{"formula": "Al2GaZr", "sg": "#139", "case": "at 10 gigapascals", "xc": "DFT-PBEsol", "remark": "without LO-TO splitting", "ω_max(Γ) [cm⁻¹]": 346}
{"formula": "Cd4S2SeTe", "sg": "P3m1", "xc": "Stillinger-Weber (force field)", "remark": "without LO-TO splitting", "ω_max(Γ) [cm⁻¹]": 361}
{"formula": "CaV2O5", "sg": "Pmmn", "experimental value": "highest zone-centre phonon 956 cm⁻¹ (unpolarized infrared reflectivity)", "xc": "PET-OMat-S (machine-learned potential)", "remark": "without LO-TO splitting", "ω_max(Γ) [cm⁻¹]": 897}
{"formula": "ilmenite-type magnesium metagermanate", "case": "+1% axial strain in the [0001] direction", "experimental value": "unstrained MgGeO3 (R-3): highest zone-centre phonon 722 cm⁻¹ (powder, Raman and infrared spectroscopy)", "xc": "DFT-PBEsol", "remark": "without LO-TO splitting", "ω_max(Γ) [cm⁻¹]": 680}
{"formula": "MoWTa2C4", "sg": "#25", "xc": "MACE-MPA-0 (machine-learned potential)", "remark": "without LO-TO splitting", "ω_max(Γ) [cm⁻¹]": 589}
{"formula": "CsCl-type cobalt aluminide", "xc": "DFT-PBEsol", "remark": "without LO-TO splitting", "ω_max(Γ) [cm⁻¹]": 340}
{"formula": "AlGa2InAs4", "sg": "#25", "xc": "DFT (r2SCAN)", "remark": "without LO-TO splitting", "ω_max(Γ) [cm⁻¹]": 372}
{"formula": "TiHf2Se3Te3", "sg": "#156", "case": "+1.5% axial strain in the [11-20] direction", "xc": "rVV10", "remark": "without LO-TO splitting", "ω_max(Γ) [cm⁻¹]": 242}
{"formula": "Ni3Ag2Co3", "sg": "#156", "xc": "DFT (r2SCAN)", "remark": "without LO-TO splitting", "ω_max(Γ) [cm⁻¹]": 292}
{"formula": "YLu2F3Br6", "sg": "C2/m", "case": "-0.5% uniaxial strain along [001]", "xc": "PET-OMAD-S+D3(BJ) (machine-learned potential)", "remark": "without LO-TO splitting", "ω_max(Γ) [cm⁻¹]": 482}
{"formula": "TcBa2H7", "sg": "#8", "case": "shear strain of +2.25% between the [001] and [010] directions", "xc": "hybrid DFT (HSE06)", "remark": "without LO-TO splitting", "ω_max(Γ) [cm⁻¹]": 1953}
{"formula": "TlSeS", "sg": "#14", "xc": "DFT-PBEsol", "remark": "without LO-TO splitting", "ω_max(Γ) [cm⁻¹]": 304}